Calculated properties

r²SCAN with HSE06 band edges run on SrSnSi₃O₉ (No. 188), Sr vacancy (VSr) (remark: further charges may be stable) finished: zero phonon line (electron capture at charge -1) = 3.65 eV, relaxation energy (electron capture at charge -1) = 1.44 eV, mean phonon energy (electron capture at charge -1) = 77 meV, lower bound on the Huang Rhys factor (electron capture at charge -1) = 18.6, classical barrier to nonradiative capture (electron capture at charge -1) = 0.85 eV, emission peak if radiative (electron capture at charge -1) = 2.21 eV
r²SCAN+rVV10 with HSE06 band edges run on C₁₄H₁₄BrNO₅ (No. 4), C vacancy (VC), 2a site (0.17, 0.65, 0.69), in equilibrium with the host's decomposition products finished: formation energy with Fermi level at valence band top (charge 0) = 0.79 eV
r2SCAN meta-GGA run on wurtzite gallium nitride (No. 186), F–As defect pair (Fᵢ–As_N) (remark: the host may rearrange around As_N–F_i(+1); As_N–F_i can rearrange into a lower defect; the host may rearrange around As_N–F_i(+3)) finished: transition level above valence band (+3/+1) = 0.15 eV
r²SCAN+rVV10 run on B2S3 (R-3c) finished: volume = 17.9 Å³ per atom; vs measured: B2S3 (P21/c): volume = 20.04 Å³/atom (diffraction)
r2SCAN meta-GGA run on Ba₃Bi₂(PO₄)₄ (No. 15), (1 0 0)-oriented surface, Ba-terminated, with O beneath, from the bulk band edges finished: ionization energy = 5.89 eV
r2SCAN meta-GGA run on Ca₃Zn₂Sn₄ (No. 12), (0 1 0)-oriented surface, Ca₃Zn₂Sn₄-terminated, with Ca₃Zn₂Sn₄ beneath finished: tensile surface stress averaged over directions = 1.3 N/m
PBE0 run on polar orthorhombic hafnium oxide (No. 29), Zr–Y defect pair (ZrHf–YHf) (remark: the host may rearrange around Y_Hf(+1)) finished: binding energy (positive if they attract) (Y_Hf(+1) + Zr_Hf(0) → Y_Hf–Zr_Hf(+1)) = 0.02 eV
r2SCAN meta-GGA run on MgZrZn (No. 99), magnesium–zinc anti-site defect pair, charge: 0 finished: energy to exchange two nearby atoms = 0.50 eV